CrCl (P4/nmm, #129)
functional: r²SCAN+U
largest atomic moment: 3.99 μB
magnetisation: 0.00 T
lead of parallel spins over the best other order: -174 meV per magnetic atom

ScMnNi2 (Fm-3m, #225)
functional: DFT (r2SCAN)
largest atomic moment: 3.91 μB
magnetisation: 1.05 T
size of the spin polarisation at Fermi level: 38 %

Ti2Fe3Si (P63/mmc, #194)
functional: DFT (r2SCAN)
largest atomic moment: 2.14 μB
magnetisation: 0.61 T
size of the spin polarisation at Fermi level: 35 %

Mn3Sb2As (Cmcm)
functional: DFT (r2SCAN)
largest atomic moment: 3.83 μB
magnetisation: 1.07 T
size of the spin polarisation at Fermi level: 7 %
lead of parallel spins over the best other order: 50 meV per magnetic atom

ScCo4Zn (F-43m, #216)
functional: DFT (r2SCAN)
largest atomic moment: 1.76 μB
magnetisation: 0.89 T
size of the spin polarisation at Fermi level: 55 %
lead of parallel spins over the best other order: 95.7 meV per magnetic atom

Fe2W2O9 (I4/m)
functional: DFT (PBE)
largest atomic moment: 3.35 μB
magnetisation: 0.00 T
lead of parallel spins over the best other order: -356 meV per magnetic atom

MnVO(PO4) (P-1, #2)
functional: r²SCAN+U
largest atomic moment: 4.03 μB
magnetisation: 0.00 T
lead of parallel spins over the best other order: -3 meV per magnetic atom

alpha-iron(III) oxide (R-3c, #167)
functional: r²SCAN+U
largest atomic moment: 3.89 μB
magnetisation: 0.00 T
lead of parallel spins over the best other order: -253.8 meV per magnetic atom
lab value: ordered moment = 5 μB (α, corundum, for Fe, approximate, neutron diffraction), saturation magnetisation = 0.00327 T (hematite (α), weak ferromagnetism)

ZnCo4O5 (I-4, #82)
functional: DFT (r2SCAN)
largest atomic moment: 2.33 μB
magnetisation: 0.00 T
lead of parallel spins over the best other order: -97 meV per magnetic atom

TcTe2Cl12 (R-3m)
functional: r²SCAN+rVV10
largest atomic moment: 2.01 μB
magnetisation: 0.00 T
lead of parallel spins over the best other order: -2 meV per magnetic atom

K2GdUO6 (Fm-3m, #225)
functional: r²SCAN+U
largest atomic moment: 6.77 μB
magnetisation: 0.43 T
size of the spin polarisation at Fermi level: 100 %
lead of parallel spins over the best other order: 40 meV per magnetic atom

YTi3(BO3)4 (R32, #155)
functional: DFT (r2SCAN)
largest atomic moment: 0.71 μB
magnetisation: 0.00 T

rutile-type vanadium(II) fluoride
functional: DFT (r2SCAN)
largest atomic moment: 2.26 μB
magnetisation: 0.00 T
lead of parallel spins over the best other order: -8 meV per magnetic atom

TaFeSi (Pnma, #62)
functional: DFT (r2SCAN)
largest atomic moment: 2.17 μB
magnetisation: 0.00 T
size of the spin polarisation at Fermi level: 0.0 %
lead of parallel spins over the best other order: -80 meV per magnetic atom

MnGe4Te5 (Pmn21, #31)
functional: DFT (r2SCAN)
largest atomic moment: 4.18 μB
magnetisation: 0.00 T
lead of parallel spins over the best other order: -365 meV per magnetic atom

Mn3Ir4 (I4/mmm, #139)
functional: DFT (r2SCAN)
largest atomic moment: 3.44 μB
magnetisation: 0.00 T
size of the spin polarisation at Fermi level: 0.0 %
lead of parallel spins over the best other order: -335 meV per magnetic atom

InCrO2 (R-3m, #166)
functional: r²SCAN+U
largest atomic moment: 2.44 μB
magnetisation: 0.00 T
size of the spin polarisation at Fermi level: 0.0 %
lead of parallel spins over the best other order: -7 meV per magnetic atom

SrMn2Bi2 (I4/mmm, #139)
functional: r²SCAN+rVV10
largest atomic moment: 4.22 μB
magnetisation: 0.00 T
lead of parallel spins over the best other order: -259 meV per magnetic atom

MnOsIrGa (F-43m, #216)
functional: DFT (r2SCAN)
largest atomic moment: 3.33 μB
magnetisation: 0.00 T
size of the spin polarisation at Fermi level: 0.0 %
lead of parallel spins over the best other order: -82 meV per magnetic atom

NaBaOs2O6 (P4/mmm, #123)
functional: DFT (r2SCAN)
largest atomic moment: 0.79 μB
magnetisation: 0.00 T
size of the spin polarisation at Fermi level: 0.0 %
lead of parallel spins over the best other order: -44 meV per magnetic atom

CoGeO3 (cobalt metagermanate) (Fdd2, #43)
functional: r²SCAN+U
remark: the magnetic order is undecided
largest atomic moment: 2.61 μB
magnetisation: 0.66 T
lead of parallel spins over the best other order: 0.0 meV per magnetic atom
lab value: CoGeO3 (C2/c): ordered moment = 4.39 μB (single crystal, for Co, 3 K, single-crystal neutron diffraction)

BaFeON (I212121, #24)
functional: r²SCAN+rVV10
largest atomic moment: 3.24 μB
magnetisation: 0.00 T
lead of parallel spins over the best other order: -578 meV per magnetic atom

TaNbCo4In2 (P4/mmm)
functional: DFT (r2SCAN)
largest atomic moment: 1.22 μB
magnetisation: 0.40 T
size of the spin polarisation at Fermi level: 98 %
lead of parallel spins over the best other order: 98 meV per magnetic atom

Cr2V2N5 (I4/mmm, #139)
functional: DFT (r2SCAN)
largest atomic moment: 2.15 μB
magnetisation: 0.12 T
size of the spin polarisation at Fermi level: 34 %
lead of parallel spins over the best other order: -68 meV per magnetic atom

RbMnFeS3 (C2/m, #12)
functional: r²SCAN+rVV10
largest atomic moment: 3.59 μB
magnetisation: 0.00 T
lead of parallel spins over the best other order: -513.3 meV per magnetic atom

GeVF6 (R-3, #148)
functional: r²SCAN+U
remark: the magnetic order is undecided
largest atomic moment: 2.31 μB
magnetisation: 0.36 T
lead of parallel spins over the best other order: -0.2 meV per magnetic atom

K2MoCl6 (potassium hexachloromolybdate(IV)) (P4/mnc, #128)
functional: r²SCAN+U+rVV10
largest atomic moment: 1.44 μB
magnetisation: 0.00 T
lead of parallel spins over the best other order: -3 meV per magnetic atom

NaCuFeF6 (C2/c, #15)
functional: DFT (PBE)
largest atomic moment: 3.71 μB
magnetisation: 0.41 T
lead of parallel spins over the best other order: 45.3 meV per magnetic atom

RbLiGd2O4 (Cmcm, #63)
functional: DFT (PBE)
largest atomic moment: 6.78 μB
magnetisation: 0.00 T
lead of parallel spins over the best other order: -7 meV per magnetic atom

LaMn4As12 (Im-3, #204)
functional: DFT (r2SCAN)
largest atomic moment: 3.07 μB
magnetisation: 0.00 T
size of the spin polarisation at Fermi level: 0.0 %
lead of parallel spins over the best other order: -72 meV per magnetic atom

ordered Ba1.5Sr7.5Ni (R3m, #160)
functional: DFT (r2SCAN)
largest atomic moment: 0.14 μB
magnetisation: 0.01 T

CsBaCrF6 (P63mc)
functional: r²SCAN+U
remark: the magnetic order is undecided
largest atomic moment: 2.39 μB
magnetisation: 0.24 T
lead of parallel spins over the best other order: 0.0 meV per magnetic atom